DFT results

- Ge2Sb2Se2Te3 (Cm): DFT-PBEsol volume 28.2 Å³/atom
- SbAgSn2Bi2 (P-6m2): DFT-PBE volume 27.8 Å³/atom
- fluorite-type CoSi2 (Fm-3m), -2% biaxial strain in the (001) plane: DFT-PBEsol volume 12.3 Å³/atom; vs experiment: unstrained CoSi2 (Fm-3m): volume = 12.87 Å³/atom (diffraction)
- wurtzite CdSe: CHGNet 0.3.0 (machine-learned potential) volume 29.9 Å³/atom; vs experiment: volume = 28.05 Å³/atom (diffraction)